Calculated properties

At the DFT (LDA) level, 3C-GaP (biaxially strained by +1% in the (110) plane) (remark: without LO-TO splitting) shows a highest-frequency Γ mode without LO–TO splitting of 364 1/cm. When unstrained GaP (F-43m) is measured, the highest zone-centre phonon is 366 cm⁻¹ (300 K, infrared reflectivity).
At the DFT (LDA) level, monoclinic titanium niobium nitride TiNbN2 in #10 (biaxially strained by +0.8% in the (001) plane) shows a calculated bandgap energy of 0.00 eV.
According to DFT-PBEsol, orthorhombic cesium gold oxide CsAuO in #63 has a calculated min. direct gap of 1.613 eV.
At the HSE03 level, orthorhombic tantalum oxide Ta2O5 in #65 shows a calculated min. direct gap of 3.905 eV. When Ta2O5 (Amm2) is measured, the band gap is 4.0 eV (powder, diffuse reflectance).
According to DFT (LDA), monoclinic tantalum vanadium sulfide TaVS5 in #6 (pressurized to 1 GPa) has a density of states N(E) averaged over approximately EF ± 0.2 eV of 0.623 states/eV per atom.
At the vdW-DF-cx level, orthorhombic As2MgSi in #33 shows a V/N of 24.1 A^3/atom.
According to PET-OMAD-S (machine-learned potential), monoclinic W3Mo2 intermetallic in #12 (biaxially strained by +1% in the (010) plane) has a V/N of 15.7 A^3/atom.
According to MEAM (force field), L12 MnNi3 (biaxially strained by -1.5% in the (001) plane) has a V/N of 11.2 A^3/atom. In experiments on unstrained MnNi3 (Pm-3m), the volume is 11.60 Å³/atom (diffraction).